DFT results

formula; symmetry; case; method; remark; result; experiment
Ta₃Bi₃Te₄Se₂; P3m1, no. 156; -; PBE+D3(BJ); -; density of states within about 0.4 eV of the Fermi level 0.351 states/eV per atom; -
Ruddlesden-Popper Zr₂Ba₃S₇; I4/mmm, no. 139; (001) biaxial strain, ε_∥ = -2.4%, ε_⊥ = 0; DFT (PBE); -; "hole mass (harmonic mean over directions) 0.820 m_e; energy relative to the unstrained cell 15.98 meV/atom; mean in-plane stress, positive in tension -4.212 GPa"; -
Sr₃AsBi; Pm-3m, no. 221; P = 3 GPa; DFT (r2SCAN); -; volume 37 Å³/atom; -
Ti₂HfSe₆; -; 2D sheet, uniaxial strain ε_yy = -1.2%, y in-plane and ⊥ shortest lattice vector; PET-OMat-S (machine-learned potential); -; "energy relative to the unstrained cell 0.917 meV/atom; uniaxial stress, positive in tension -0.682 N/m"; -
VYAs₂; P4/mmm, no. 123; (001) biaxial strain, ε = +3%; DFT-LDA; -; net magnetic moment 0.0 μB/atom; -
ordered PbHf₀.₅Ti₀.₅O₃; P4/mmm, no. 123; -; DFT (PBEsol); -; hole mass (harmonic mean over directions) 0.423 m_e; -
ordered RbCaCl₂.₅Br₀.₅; Cmmm, no. 65; -; DFT (PBEsol); -; calculated smallest direct gap 4.640 eV; -
GaAuNI; R3m, no. 160; -; DFT-LDA; doubtful: it relaxed to a cell whose proportions differ from the given one's by over 8%; volume 19 Å³/atom; -
Hg₂La; P6/mmm, no. 191; -; DFT (PBE); -; lowest optical phonon at the zone centre (negative if imaginary) 41.06 cm⁻¹; -
ordered In₀.₅Ga₀.₅N; P3m1, no. 156; P = 4 GPa; DFT (PBE); -; change in volume -2.655 %; -
Nb4ZnPbC2; P-6m2; -; DFT (PBE); -; density of states within about 0.2 eV of the Fermi level 0.498 states/eV per atom; -
AlNiFeRu; F-43m, no. 216; -; DFT (PBE); -; net magnetic moment 1.0 μB/atom; -
D03 Fe₃Si; -; -; SCAN; doubtful; volume 11 Å³/atom; volume = 11.24 Å³/atom (diffraction)
SnTiPbSrO₆; P4₂/mmc, no. 131; -; MACE-MPA-0 (machine-learned potential); -; volume 13 Å³/atom; -
Nb₃Al₃As₈; P-6, no. 174; -; PET-OMat-S (machine-learned potential); -; elastic constant C44 3.28 GPa; -
MgS; P6₃mc, no. 186; -; DFT (PBEsol); -; mean electron effective mass 0.25 m_e; -